Calculated properties

WCrO6 (space group P4/n), sheet, 1 layer
functional: rev-vdW-DF2
conduction band minimum below the vacuum level: 8.58 eV

alpha-LiGaO2 (space group R-3m), (11-20) surface, 7.3 Å film
functional: HSE06@PBE
conduction band minimum below the vacuum level: 3.02 eV

Pt₃Ge₂ (space group Cmcm), (100) facet, 3.5 Å slab
functional: optB88-vdW
conduction band minimum below the vacuum level: 5.03 eV

ZrMoTeO₈ (space group P3m1), free-standing 2D crystal, 1-layer
functional: HSE06@PBE
remark: doubtful
conduction band minimum below the vacuum level: 5.13 eV

Bi₂Te₂S, free-standing 2D crystal
functional: DFT-HSE06
conduction band minimum below the vacuum level: 4.36 eV

Mo2S3Te, sheet
functional: DFT-PBEsol
conduction band minimum below the vacuum level: 3.87 eV

GeS₂ (germanium disulfide) (space group P4₂/nmc), free-standing 2D crystal, 1-layer
functional: PBE+D3(BJ)
conduction band minimum below the vacuum level: 4.18 eV

ordered Si₀.₅Ge₀.₅ (space group Pmm2), (010) facet, film thickness: 21.8 Å, termination: H
functional: DFT (LDA)
conduction band minimum below the vacuum level: 3.53 eV

AlAs (aluminum arsenide), (110) facet, 6.1 Å slab
functional: PBE0@PBE
conduction band minimum below the vacuum level: 4.55 eV
measured: AlAs (F-43m): electron affinity = 3.5 eV (300 K)

wurtzite indium arsenide, (101̄0) facet, 3.8 Å slab
functional: DFT-HSE06
conduction band minimum below the vacuum level: 3.50 eV
measured: InAs (zincblende, F-43m): electron affinity = 4.9 eV (298 K)

In2Si2O7 (space group C2/m), (110) surface, 15.7 Å film
functional: DFT-PBE
conduction band minimum below the vacuum level: 5.04 eV

RbAuS (space group Cmcm), (100) facet, 9.9 Å slab
functional: DFT-PBEsol
conduction band minimum below the vacuum level: 2.31 eV

BaMoS4 (space group I41/a), (001) surface, 16.2 Å film
functional: DFT-PBEsol
conduction band minimum below the vacuum level: 4.65 eV

ordered GaTe₀.₅Se₀.₅ (space group R3m), free-standing 2D crystal, 2-layer slab
functional: DFT-r2SCAN
remark: doubtful
conduction band minimum below the vacuum level: 3.72 eV

Rh2O3 (space group R-3c), (0001) surface, 14.0 Å film
functional: DFT-PBEsol
conduction band minimum below the vacuum level: 4.59 eV

ordered InSe₀.₅S₀.₅, free-standing 2D crystal
functional: HSE03
remark: doubtful
conduction band minimum below the vacuum level: 4.16 eV

SrCa2MgPb2 (space group Pmn21), (100) surface, 5.1 Å film
functional: DFT-PBE
conduction band minimum below the vacuum level: 2.47 eV

ZnO (zinc oxide), (101̄0) facet, 5.7 Å slab
functional: DFT-PBEsol
conduction band minimum below the vacuum level: 4.59 eV
measured: electron affinity = 4.6 eV (single crystal, (10-10) face, sputtered and annealed, extrapolated to time zero after annealing, ARUPS)

InGaAl₂N₄ (space group I4̄), (100) facet, 11.3 Å slab
functional: DFT (LDA)
conduction band minimum below the vacuum level: 4.67 eV

GaP (gallium phosphide), (110) facet, 9.7 Å slab
functional: DFT-PBE
conduction band minimum below the vacuum level: 4.29 eV
measured: electron affinity = 3.74 eV ((110) face, photoemission ionisation energy less the band gap)

PtPdS4 (space group P2/m), sheet, 1 layer
functional: PBE+D3(BJ)
conduction band minimum below the vacuum level: 5.16 eV

HgCdSe2 (space group P3m1), (11-20) surface, 8.8 Å film
functional: RPBE
conduction band minimum below the vacuum level: 4.43 eV

MgSnIBr5, sheet
functional: PBE+D3
remark: doubtful
conduction band minimum below the vacuum level: 5.20 eV

PbF₂ (lead fluoride) (space group P4₁2₁2), (001) facet, 8.0 Å slab
functional: optB86b-vdW
conduction band minimum below the vacuum level: 2.10 eV

CdI2-type hafnium diselenide, free-standing 2D crystal, 4-layer slab
functional: DFT (LDA)
conduction band minimum below the vacuum level: 5.31 eV

vacancy-ordered double perovskite rubidium hexabromostannate, (111) facet, 6.1 Å slab
functional: DFT-r2SCAN
conduction band minimum below the vacuum level: 4.51 eV

TiZrSnS6, sheet
functional: rev-vdW-DF2
conduction band minimum below the vacuum level: 5.76 eV

SiO₂ (silica) (space group Pna2₁), (010) facet, 17.8 Å slab
functional: DFT-r2SCAN
conduction band minimum below the vacuum level: 3.72 eV
measured: SiO2 (amorphous): electron affinity = 0.9 eV (300 K, approximate)

alpha-tin, (110) facet, film thickness: 4.6 Å, termination: H
functional: DFT-PBEsol
conduction band minimum below the vacuum level: 3.53 eV

LaTeF (space group P4/nmm), (100) facet, 4.3 Å slab
functional: PBE+D3(BJ)
conduction band minimum below the vacuum level: 3.42 eV

CaAl₂Si₂, slab model of the (112̄0) surface, ~8 Å thick, outermost Ca replaced by Sr
functional: DFT-PBE
conduction band minimum below the vacuum level: 3.15 eV

HfSnS₄ (space group Pc), (010) facet, 12.6 Å slab
functional: AM05
conduction band minimum below the vacuum level: 5.33 eV